Relaxed structures from a DFT study of interstitial Co in HfZrO4 (Cmmm)

They can include metastable forms and reference structures, such as a clean host or a free molecule. Learned potentials proposed many of the starting structures, and made any amorphous part.

A periodic cell (CoHf12O48Zr12, charge -1, net moment 2 μB), relaxed in HSE06 with forces of up to 0.10 eV/Å left:
73
Lattice="6.855 -6.8707 0 -6.855 -6.8707 0 0 0 -9.7154" pbc="T T T"
Hf -3.38 -10.31 -9.705
O -1.323 -10.296 -9.698
Hf 3.429 -10.3 -9.705
O -2.113 -6.871 -9.694
O 4.754 -6.899 -9.692
O 1.362 -3.418 -9.712
O 0.022 -12.383 -8.101
Zr 0.003 -10.241 -8.085
O -3.426 -8.979 -8.096
O 3.45 -8.971 -8.091
O 0.033 -8.143 -8.12
Zr -3.455 -6.861 -8.108
Zr 3.384 -6.878 -8.094
O -0.03 -5.452 -8.128
O 3.439 -4.783 -8.098
O -3.444 -4.743 -8.089
Zr 0.007 -3.359 -8.098
O 0.003 -1.291 -8.087
Hf -0.006 -13.671 -6.457
Hf -3.358 -10.322 -6.488
O -1.317 -10.303 -6.495
O 1.371 -10.252 -6.468
Hf 3.434 -10.291 -6.469
O -4.774 -6.888 -6.469
O 2.082 -6.893 -6.461
O 4.74 -6.904 -6.472
O -2.14 -6.8 -6.545
Hf -0.035 -6.774 -6.52
O -1.319 -3.372 -6.46
O 1.367 -3.418 -6.498
O -0.333 -8.128 -5.09
O -0.015 -12.388 -4.871
O -3.403 -9.01 -4.858
Zr -3.416 -6.941 -4.892
Zr 3.446 -6.888 -4.864
O 0.03 -5.514 -4.869
O -3.313 -4.829 -4.937
O 3.413 -4.797 -4.876
Zr 0.076 -3.423 -4.871
O 0.016 -1.305 -4.853
Zr 0.104 -10.144 -4.766
O 3.321 -9.033 -4.733
Hf 0.028 -13.678 -3.252
O -1.345 -10.399 -3.255
Hf -0.054 -7.005 -3.314
O 4.763 -6.877 -3.253
O -1.262 -3.455 -3.254
O 1.485 -10.778 -3.202
O -4.74 -6.862 -3.248
O -2.124 -6.89 -3.241
O 2.087 -6.786 -3.218
Hf -3.28 -3.717 -3.236
Hf 3.464 -3.494 -3.244
O 1.381 -3.413 -3.238
Co 1.728 -8.769 -2.985
Zr 0.035 -10.275 -1.67
O 3.407 -9.017 -1.689
O -0.01 -5.52 -1.662
O -0.061 -12.424 -1.595
O -3.391 -9.009 -1.629
Zr -3.418 -6.937 -1.611
Zr 3.492 -6.869 -1.608
O 3.447 -4.785 -1.602
Zr 0.051 -3.44 -1.621
O 0.012 -1.315 -1.635
O -0.069 -8.175 -1.476
O -3.3 -4.829 -1.53
Hf -0.002 -13.721 -0.007
O 1.369 -10.299 -0.004
O -4.773 -6.883 -0.028
O 2.106 -6.862 -0.018
Hf -0.005 -6.777 -0.03
O -1.317 -3.372 -0.013

A periodic cell (CoHf12O48Zr12, charge +3), relaxed in DD-RSH-CAM with forces of up to 0.10 eV/Å left:
73
Lattice="6.855 -6.8707 0 -6.855 -6.8707 0 0 0 -9.7154" pbc="T T T"
Hf -6.803 -6.891 -9.682
O -2.102 -6.845 -9.701
Hf -0.068 -6.777 -9.695
Hf -3.353 -3.505 -9.695
O -1.318 -3.437 -9.702
Hf 3.382 -3.392 -9.682
O -1.35 -10.318 -9.643
O 4.784 -6.835 -9.643
O 0.083 -12.346 -8.135
Zr 0.031 -10.22 -8.08
O -3.421 -8.998 -8.062
O 3.441 -9.005 -8.101
O -0.006 -8.148 -8.101
Zr -3.444 -6.9 -8.077
Zr 3.405 -6.933 -8.08
O 0.073 -5.511 -8.112
O -3.493 -4.771 -8.112
O 3.352 -4.806 -8.134
Zr 0.023 -3.382 -8.078
O -0.001 -1.284 -8.062
Hf 0.008 -13.639 -6.479
O -1.28 -10.301 -6.479
O 1.341 -10.244 -6.479
O -4.765 -6.864 -6.479
O 2.094 -6.908 -6.479
O 4.713 -6.851 -6.478
O -2.1 -6.823 -6.479
Hf -0.008 -6.831 -6.479
Hf -3.412 -3.451 -6.479
O -1.32 -3.458 -6.479
Hf 3.426 -3.513 -6.479
O 1.344 -3.417 -6.479
Zr 0.029 -10.22 -4.879
O -3.42 -8.998 -4.896
O 3.441 -9.005 -4.857
O -0.006 -8.147 -4.856
Zr -3.444 -6.9 -4.88
Zr 3.404 -6.932 -4.877
Zr 0.023 -3.382 -4.879
O 0 -1.284 -4.896
O 0.082 -12.346 -4.823
O 0.072 -5.51 -4.845
O -3.493 -4.771 -4.845
O 3.351 -4.807 -4.823
O -1.35 -10.317 -3.316
Hf -6.803 -6.891 -3.276
O -2.103 -6.845 -3.256
Hf -0.068 -6.777 -3.263
O 4.784 -6.834 -3.315
Hf -3.353 -3.505 -3.263
O -1.319 -3.436 -3.255
Hf 3.382 -3.392 -3.275
O -4.745 -6.904 -3.229
O 1.324 -3.378 -3.228
O 1.366 -9.972 -2.971
O 2.068 -7.181 -2.971
O -0.06 -12.425 -1.621
Zr -0.282 -10.437 -1.622
O -3.366 -8.981 -1.621
O 3.513 -8.963 -1.621
Co 1.717 -8.576 -1.621
O -0.079 -8.189 -1.621
Zr -3.419 -6.885 -1.621
Zr 3.717 -6.716 -1.621
O -0.008 -5.508 -1.621
O -3.413 -4.773 -1.621
O 3.494 -4.727 -1.621
Zr -0.002 -3.397 -1.621
O -0.055 -1.301 -1.621
O 1.366 -9.972 -0.271
O 2.068 -7.18 -0.272
O -4.745 -6.904 -0.013
O 1.324 -3.378 -0.013

A periodic cell (CoHf12O48Zr12, charge +3, net moment 4 μB), relaxed in DD-RSH-CAM with forces of up to 0.14 eV/Å left:
73
Lattice="6.855 -6.8707 0 -6.855 -6.8707 0 0 0 -9.7154" pbc="T T T"
O -1.357 -10.315 -9.652
Hf -3.475 -10.24 -9.676
Hf -6.801 -6.912 -9.676
O -2.1 -6.833 -9.699
O 4.791 -6.839 -9.652
Hf -0.067 -6.74 -9.675
Hf -3.353 -3.542 -9.676
O -1.32 -3.449 -9.698
O 0.071 -12.36 -8.138
Zr 0.036 -10.236 -8.088
O -3.422 -8.988 -8.057
O 3.431 -9.002 -8.122
O 0.002 -8.15 -8.122
Zr -3.441 -6.897 -8.074
Zr 3.399 -6.916 -8.087
O 0.055 -5.51 -8.089
O -3.476 -4.772 -8.089
O 3.364 -4.792 -8.138
Zr 0.021 -3.384 -8.073
O 0.001 -1.294 -8.058
Hf 0.001 -13.634 -6.479
O -1.281 -10.301 -6.479
Hf 3.44 -10.286 -6.479
O 1.342 -10.246 -6.479
O -4.768 -6.864 -6.479
Hf -0.006 -6.865 -6.479
O 2.091 -6.906 -6.479
O 4.716 -6.851 -6.479
O -2.098 -6.843 -6.479
Hf 3.433 -3.519 -6.479
O -1.323 -3.439 -6.479
O 1.347 -3.418 -6.479
Zr 0.035 -10.236 -4.87
O -3.422 -8.988 -4.9
Zr -3.442 -6.897 -4.884
Zr 3.399 -6.916 -4.87
O 0.055 -5.509 -4.868
O -3.476 -4.772 -4.869
Zr 0.02 -3.385 -4.885
O 0.001 -1.294 -4.9
O 0.07 -12.36 -4.82
O 3.432 -9.002 -4.836
O 0.003 -8.15 -4.836
O 3.363 -4.792 -4.82
O -1.357 -10.313 -3.306
Hf -3.475 -10.24 -3.281
Hf -6.801 -6.912 -3.282
O -2.1 -6.832 -3.259
O 4.791 -6.838 -3.306
Hf -0.067 -6.74 -3.282
Hf -3.353 -3.542 -3.282
O -1.32 -3.449 -3.259
O -4.743 -6.894 -3.23
O 1.321 -3.388 -3.23
O 1.34 -10.09 -3.03
O 2.095 -7.063 -3.031
O -0.081 -12.458 -1.621
Zr -0.289 -10.498 -1.621
O -3.383 -8.965 -1.621
O 3.5 -8.972 -1.621
Co 1.717 -8.576 -1.621
O -0.066 -8.18 -1.621
Zr -3.416 -6.886 -1.621
Zr 3.723 -6.654 -1.621
O -0.014 -5.504 -1.621
O -3.406 -4.777 -1.621
O 3.515 -4.694 -1.621
Zr -0.005 -3.396 -1.621
O -0.038 -1.316 -1.621
O 1.34 -10.089 -0.211
O 2.095 -7.062 -0.212
O -4.742 -6.894 -0.012
O 1.322 -3.388 -0.012

A periodic cell (CoHf12O48Zr12, charge -1), relaxed in DD-RSH-CAM with forces of up to 0.11 eV/Å left:
73
Lattice="6.855 -6.8707 0 -6.855 -6.8707 0 0 0 -9.7154" pbc="T T T"
Hf -3.41 -10.288 -9.702
O 1.338 -10.328 -9.703
O 4.757 -6.88 -9.674
Hf 0 -0.024 -9.699
O -1.332 -10.318 -9.648
O 0.014 -5.504 -8.158
O -3.418 -4.783 -8.159
O 0.031 -12.401 -8.099
O -3.417 -8.986 -8.082
O 3.448 -8.984 -8.121
O 0.011 -8.167 -8.111
Zr -3.439 -6.885 -8.114
Zr 3.399 -6.889 -8.074
O 3.416 -4.775 -8.101
Zr 0.038 -3.4 -8.113
O -0.005 -1.315 -8.07
Zr 0.031 -10.269 -8.039
Hf -0.024 -13.662 -6.456
Hf -3.354 -10.362 -6.464
O -1.293 -10.313 -6.464
O 1.396 -10.248 -6.458
O -4.772 -6.88 -6.491
O 2.077 -6.905 -6.454
O -2.141 -6.794 -6.523
Hf -0.035 -6.792 -6.523
O 4.74 -6.826 -6.479
Hf -3.367 -3.471 -6.533
O -1.266 -3.507 -6.522
O 1.37 -3.426 -6.49
O 3.732 -9.023 -5.013
O -0.258 -8.114 -5.034
O -3.419 -8.997 -4.869
Zr -3.454 -6.907 -4.89
O 0.019 -5.504 -4.878
O -3.434 -4.799 -4.911
O 3.432 -4.798 -4.85
Zr 0.046 -3.404 -4.884
O 0.006 -1.303 -4.865
O 0.02 -12.397 -4.844
Zr 0.13 -10.158 -4.758
Zr 3.414 -6.972 -4.846
Hf -3.401 -10.329 -3.252
O -2.132 -6.883 -3.258
Hf -0.079 -6.879 -3.316
Hf -3.351 -3.515 -3.317
O -1.281 -3.433 -3.256
Hf 0.002 -13.709 -3.245
O -1.332 -10.322 -3.232
O -4.763 -6.877 -3.243
O 4.75 -6.894 -3.241
O 2.08 -6.782 -3.193
O 1.359 -3.425 -3.247
O 1.386 -10.678 -3.067
Co 1.633 -8.725 -2.853
O -0.101 -12.455 -1.576
Zr -0.057 -10.363 -1.58
O -3.4 -8.985 -1.623
O 3.393 -8.961 -1.622
O 0.033 -8.214 -1.555
Zr -3.428 -6.874 -1.629
Zr 3.494 -6.83 -1.582
O -0.037 -5.539 -1.646
O -3.323 -4.787 -1.613
O 3.474 -4.756 -1.605
Zr 0.011 -3.442 -1.637
O 0.006 -1.33 -1.623
O -4.766 -6.883 -0.026
O -2.102 -6.903 -0.009
Hf 0.001 -6.838 -0.03
O 2.109 -6.848 -0.009
Hf -3.427 -3.45 -0.038
O -1.311 -3.394 -0.016
O 1.356 -3.424 -0.026
